formula, space group, system, functional, remark, result, experimental value
CdScS2, "R-3m, rhombohedral", -, HSE06, -, ΔEf -1.28 eV/atom, -
NaICl2, "C2/c, monoclinic", -1% biaxial strain in the (001) plane, MACE-MPA-0 (machine-learned potential), -, volume 33.6 A^3/atom, -
zinc-blende AlP, F-43m, -, PBEsol, -, isotropic average of the lattice thermal conductivity tensor at 300 K 84.99 W/m-K; mean κ_lat of the monoisotopic crystal at T = 300 K 84.99 W/m-K, "thermal conductivity 90 W/(m K) (zincblende, 298 K)"
2H-YCuO2, P63/mmc, at 2.5 GPa, r2SCAN, -, unit cell dimension a 3.502 Å; cell parameter along the c axis 11.33 Å; crystallographic density Dx 5.089 g cm⁻³; nearest-neighbor distance averaged over all atoms 1.923 Å; min. O–1NN distance 1.808 Å; longest O bond length in the first coordination shell 1.808 Å, "YCuO2 (P63/mmc) at ambient pressure: a = 3.522, c = 11.42 Å (powder)"
In5P2As3, "Cm, monoclinic", at 3 GPa, HSE06, -, calculated minimum vertical band gap 1.019 eV, "In5P2As3 (alloy, F-43m): band gap 0.79 eV (film, 77 K, photoluminescence)"
In2S3, Imm2, "+2% uniaxial strain along [100], other dimensions held", mTASK, -, calculated minimum vertical band gap 2.541 eV, "unstrained In2S3 (β, tetragonal, spinel type, I41/amd): smallest direct gap 2.03 eV"
InGaS2, I4/mcm, -, HSE06, -, volume 23.2 A^3/atom, -
CoPt2NiSi2, "R3m, rhombohedral", -0.75% biaxial strain in the (0001) plane, PBEsol, -, volume 13.4 A^3/atom, -
Rb2KInI2Br2, "P2/m, monoclinic", -, optB88-vdW, doubtful, me* 0.52 mₑ, -
Y3Au2Ge, "P4/mmm, tetragonal", -, PBEsol, -, bulk modulus K 89 GPa, -
YAlSe3, "R3m, rhombohedral", on the lattice of BiAlSe3, DD-RSH-CAM, -, calculated minimum vertical band gap 3.100 eV, -
Mo4Al3, "I4/mmm, tetragonal", -, PET-OMat-S (machine-learned potential), -, "elastic constant C44 96.39 GPa; VRH Poisson's ratio 0.291; aggregate compressional wave velocity VP 6.317 km s⁻¹; speed of sound (shear waves, polycrystal) 3.430 km s⁻¹; Debye temperature from elastic wave velocities 457.1 K", -
tetragonal LaSeF, -, -, PBEsol, -, bulk modulus K 91 GPa, -
Pd2GaSi, "P4/mmm, tetragonal", -, PBEsol, -, density of electronic states g(E) within roughly 0.2 eV on either side of the Fermi level 0.310 states/eV per atom; mean Fermi speed 8.139 10⁵ m/s; G_Hill 32.71 GPa; VRH-averaged elastic modulus E 91.97 GPa; elastic constant C11 203.2 GPa; elastic constant C12 151.9 GPa, -
MgCu2GeTe2Se2, Fmm2, -, r2SCAN, doubtful: the gap is so narrow that the bands may be inverted, me* 0.08 mₑ, -
Pb3TeO4I2, Amm2, -, MS-B86bl, -, ΔEf -0.91 eV/atom, -
YSc2InN, "P4/mmm, tetragonal", -, HSE12, without LO-TO splitting, top zone-centre optical mode 481 1/cm, -
K2CdCl2Br2, "I4/mmm, tetragonal", on the lattice of Rb2CdCl2Br2, r2SCAN, -, nearest-neighbor distance averaged over all atoms 2.898 Å; ⟨d⟩ from the K site to its 9 NNs 3.591 Å, -
CaPb2BrCl5, "Cm, monoclinic", -, r²SCAN+rVV10, -, ΔEf -1.84 eV/atom, -
Be3MgSeTe3, "R3m, rhombohedral", "-2.4% uniaxial strain along [0001], other dimensions held", PBEsol, without LO-TO splitting, top zone-centre optical mode 555 1/cm, -
CaSr4Se3S2, "Cm, monoclinic", -, r2SCAN, -, "lowest zone-center optical phonon frequency (negative if imaginary) 84.61 1/cm; average high-frequency dielectric constant 4.595; n_avg (long-wavelength limit, mean over directions) 2.143", -
Fr2NaGaCl5F, I4mm, +1.8% shear strain between [110] and [001], HSE06+BSE, -, electron–hole binding energy of the lowest direct excitonic state 0.929 eV; lowest optically allowed excitonic transition energy 3.529 eV; n(589 nm) with excitonic effects 1.872, -
Sc2Cl2IBr3, "P1, triclinic", -, PET-MAD-S 1.6+D3(BJ) (machine-learned potential), -, bulk modulus K 13 GPa, -
Sc3PtZn3Si2, P-62m, -, r²SCAN+SOC, -, volume 16.8 A^3/atom, -